Relaxed structures from a DFT study of Sr on Al's site in MgAl2O4 (Fd-3m)

They can include metastable forms and reference structures, such as a clean host or a free molecule. Learned potentials proposed many of the starting structures, and made any amorphous part.

A periodic cell (Al23Mg12O48Sr, charge +3, net moment 2 μB), relaxed in HSE06 with forces of up to 0.21 eV/Å left:
84
Lattice="-8.0847 -4.0424 4.0424 -4.0424 4.0424 8.0847 -4.0424 8.0847 -4.0424" pbc="T T T"
Al -6.08 8.031 -2.011
O -5.901 6.118 -1.905
Al -3.995 6.144 -1.897
O -3.819 4.283 -1.646
O -9.936 4.134 -0.087
O -5.989 7.91 -0.094
Al -8.04 4.042 -0.045
Al -6.097 6.014 0.017
Al -2.016 1.973 0.071
O -6.188 4.115 0.117
O -4.187 6.218 0.09
O -3.9 1.895 0.174
O -7.967 5.944 0.169
Mg -6.529 9.636 0.515
Mg -7.128 1.014 1.014
Mg -11.188 5.069 1.016
O -7.997 3.948 1.85
O -3.927 0.055 1.927
O -10.125 1.839 1.881
O -6.246 5.801 1.946
O -2.142 1.871 2.044
Al -6.078 3.926 2.033
Al -8.142 5.71 2.015
O -9.962 6.245 2.045
Al -4.064 1.971 2.054
O -7.079 8.124 2.122
O -8.246 -0.089 2.157
O -5.942 2.066 2.15
O -12.228 3.949 2.224
O -4.178 3.962 2.166
Al -10.095 0.033 2.355
Mg -4.561 6.54 2.485
O -6.216 8.054 2.956
Mg -5.055 -1.016 3.084
Mg -9.096 3.017 3.107
O -8.318 5.848 3.804
O -10.445 7.849 3.824
O -8.225 -1.923 3.918
Al -8.067 -0.002 4.034
O -4.171 2.122 3.954
O -5.965 3.873 3.961
Al -10.227 5.98 3.995
O -9.922 -0.171 4.094
Al -6.046 1.992 4.087
Al -12.175 4.044 4.093
Al -4.084 4.042 4.083
O -10.308 4.132 4.147
O -6.191 0.088 4.208
O -7.959 1.919 4.185
O -12.208 5.916 4.184
Sr -8.286 8.073 4.286
O -7.846 10.303 4.275
Mg -11.099 0.909 5.035
Mg -7.068 5.01 5.045
Mg -11.214 9.155 5.063
O -8.124 0.168 5.889
O -10.215 6.011 5.903
O -6.141 1.819 6.028
O -12.033 4.222 5.991
O -3.962 4.21 5.966
Al -6.383 -0.028 6.059
Al -8.151 2.066 6.061
Al -10.114 4.095 6.081
Al -12.14 6.115 6.097
O -6.03 6.273 6.14
O -10.126 2.169 6.185
O -8.219 3.938 6.178
O -14.069 6.326 6.245
O -12.241 8.013 6.188
Mg -9.08 -0.908 7.054
Mg -5.039 3.066 7.073
Mg -9.106 7.011 7.186
O -8.255 2.143 7.946
O -10.01 3.986 7.971
O -12.295 6.181 7.967
Al -10.137 2.07 8.106
Al -8.107 4.04 8.11
Al -14.142 6.414 8.142
O -10.252 0.078 8.222
O -12.04 1.922 8.213
O -6.174 4.144 8.221
O -10.235 1.974 9.984
Al -10.116 0.116 10.121
Al -12.171 2.05 10.089
